DFT results

Task: estimate the SevenNet-0 (machine-learned potential) result for O6RuSr2Zr in I4/m, #87 (at 1.5 GPa).
Answer: atomic volume 13 Å^3/atom

Q: What does PBE give for K2PtC2 in P-3m1 (+3% uniaxial strain along [11-20])?
A: The atomic volume is 25 Å^3/atom.

Task: estimate the rev-vdW-DF2 result for Ge2InSbTe5 in P-3m1, #164 (+2.4% isotropic strain within the (0001) plane).
Answer: atomic volume 30 Å^3/atom

Q: What does PET-OMat-S (machine-learned potential) give for ZrNi6Si6 in P6/mmm (+0.75% uniaxial strain along [0001])?
A: The atomic volume is 12 Å^3/atom.

Task: estimate the PBEsol result for scheelite-type hafnium germanate.
Answer: atomic volume 10 Å^3/atom
Experiment gives it a volume of 10.34 Å³/atom (diffraction).

Q: What does PBE give for monoclinic RbH2PO4 in P21/c?
A: The atomic volume is 14 Å^3/atom.
In the lab, it shows a volume of 13.69 Å³/atom (diffraction).

Task: estimate the GFN1-xTB (tight binding) result for Ga3InN3Sb in P3m1, #156.
Answer: atomic volume 16 Å^3/atom

Q: What does r²SCAN give for hcp magnesium metal in P63/mmc, #194?
A: The atomic volume is 22 Å^3/atom.
In experiments on it, the volume is 23.79 Å³/atom (diffraction).

Q: What does PET-OMat-S+D3(BJ) (machine-learned potential) give for AlAs2Ga5P4 in Cm, #8 (-4.5% isotropic strain within the (100) plane)?
A: The atomic volume is 20 Å^3/atom.

Q: What does PET-OMAD-S (machine-learned potential) give for calcium hydride chloride in P63/mmc, #194?
A: The atomic volume is 16 Å^3/atom.
In the lab, CaHCl (P4/nmm) shows a volume of 16.96 Å³/atom (diffraction).

Task: estimate the r2SCAN+D3(BJ) result for AlB2Ga3N6 in Cm, #8 (at 2.5 GPa).
Answer: atomic volume 11 Å^3/atom

Q: What does PBE+D3 give for AlAsGaSb in P3m1, #156?
A: The atomic volume is 27 Å^3/atom.

Task: estimate the revTPSS result for AlGaInSb3 in P3m1, #156.
Answer: atomic volume 31 Å^3/atom

Task: estimate the MACE-MPA-0 (machine-learned potential) result for BiGeInTe4 in I-4m2, #119 (at 2 GPa).
Answer: atomic volume 31 Å^3/atom

Q: What does PBE give for SnZn3 in I4/mmm, #139?
A: The atomic volume is 19 Å^3/atom.

Task: estimate the LDA result for Al2GaP3 in P3m1, #156 (-2.4% isotropic strain within the (0001) plane).
Answer: atomic volume 19 Å^3/atom

Task: estimate the r²SCAN result for AlIn in P4/mmm.
Answer: atomic volume 21 Å^3/atom

Q: What does LDA give for ordered Mo0.5W0.5S2 in P-6m2, #187?
A: The atomic volume is 17 Å^3/atom.

Task: estimate the PET-OMat-S (machine-learned potential) result for CWZr2 in P63/mmc, #194.
Answer: atomic volume 16 Å^3/atom

Q: What does PBE give for SnZnSeTe in P3m1?
A: The atomic volume is 34 Å^3/atom.

Q: What does MACE-MPA-0 (machine-learned potential) give for potassium niobium oxide in Pm-3m, #221 (-0.8% strain applied along the [111] axis)?
A: The atomic volume is 13 Å^3/atom.
Experimentally, unstrained KNbO3 (P4mm) has a volume of 12.98 Å³/atom (diffraction).

Q: What does r²SCAN give for Tc2Al in I4/mmm?
A: The atomic volume is 14 Å^3/atom.

Q: What does PBEsol give for Co6Ga6Mg in P6/mmm, #191?
A: The atomic volume is 13 Å^3/atom.

Task: estimate the MACE-MPA-0 (machine-learned potential) result for Ag3Au3Sn2 in Amm2, #38 (-3.6% isotropic strain within the (001) plane).
Answer: atomic volume 19 Å^3/atom

Q: What does PBE give for InO3Sc in R32, #155 (-4.5% isotropic strain within the (0001) plane)?
A: The atomic volume is 12 Å^3/atom.

Q: What does PET-OMAD-S (machine-learned potential) give for silicon dioxide in I-4, #82 (-1.5% isotropic strain within the (110) plane)?
A: The atomic volume is 16 Å^3/atom.
Experiment gives unstrained SiO2 (P3221) a volume of 12.56 Å³/atom (diffraction).

Q: What does LAK give for Ca3O2Se in P-3m1?
A: The atomic volume is 18 Å^3/atom.

Task: estimate the PET-OMAD-S+D3(BJ) (machine-learned potential) result for ordered GaTe0.75Se0.25 in P3m1, #156 (+2.25% isotropic strain within the (0001) plane).
Answer: atomic volume 28 Å^3/atom

Task: estimate the SevenNet-l3i5 (machine-learned potential) result for CsCl-type AuLu.
Answer: atomic volume 22 Å^3/atom
When AuLu (Pm-3m) is measured, the volume is 21.35 Å³/atom (diffraction).

Q: What does r²SCAN give for paraelectric LN in R-3c, #167?
A: The atomic volume is 11 Å^3/atom.
When it is measured, the volume is 10.29 Å³/atom (diffraction).

Q: What does PBEsol give for CN2Nb3 in Amm2, #38?
A: The atomic volume is 11 Å^3/atom.

Q: What does MACE-MPA-0 (machine-learned potential) give for GaLa2Ni8Zn in P-6m2, #187?
A: The atomic volume is 15 Å^3/atom.